DFT (r2SCAN) predicts that Al4GeC2 [Pnma] has a calculated smallest valence-to-conduction band separation at the same k-point of 0.79 eV.
DFT (r2SCAN) gives Cu$_2$BeO$_4$ [I4$_1$/amd] a calculated smallest valence-to-conduction band separation at the same k-point of 0.96 eV.
hybrid DFT (HSE06) predicts that Bi$_2$SnO$_6$ [Pna2$_1$] has a calculated smallest valence-to-conduction band separation at the same k-point of 2.73 eV.
r2SCAN+rVV10 gives CmPS$_3$ [P$\bar{1}$] a calculated smallest valence-to-conduction band separation at the same k-point of 2.31 eV.
r2SCAN+rVV10 gives AsF [P31] a calculated smallest valence-to-conduction band separation at the same k-point of 2.74 eV.
hybrid DFT (HSE06) gives Be$_3$WMo$_2$N$_6$ [P6$_3$cm] a calculated smallest valence-to-conduction band separation at the same k-point of 1.58 eV.
r2SCAN0 predicts that jarandolite CaB$_3$O$_4$(OH)$_3$ has a calculated smallest valence-to-conduction band separation at the same k-point of 8.85 eV, a density of 2.60 g/cm³ and an energy above the convex hull of competing phases of -4 meV/atom.
hybrid DFT (HSE06) gives PdAs$_2$O$_6$ [P$\bar{3}$1m] a calculated smallest valence-to-conduction band separation at the same k-point of 3.57 eV, a density of 6.17 g/cm³ and an energy above the convex hull of competing phases of -21 meV/atom.
r2SCAN+rVV10 gives ZrSe$_2$ [Pmmn] a calculated smallest valence-to-conduction band separation at the same k-point of 1.20 eV. Experimentally, ZrSe2 (P-3m1) has a smallest direct gap of 1.61 eV.
r2SCAN+rVV10 predicts that Bi$_2$TeSe$_6$ [Pnma] has a calculated smallest valence-to-conduction band separation at the same k-point of 0.82 eV.
hybrid DFT (HSE06) gives Ga$_6$AlAs$_7$ [R3] a calculated smallest valence-to-conduction band separation at the same k-point of 1.57 eV.
hybrid DFT (HSE06) gives K$_3$SrV$_3$O$_3$H$_9$F$_{23}$ [P3] a calculated smallest valence-to-conduction band separation at the same k-point of 5.31 eV, a density of 2.21 g/cm³ and an energy above the convex hull of competing phases of 26 meV/atom.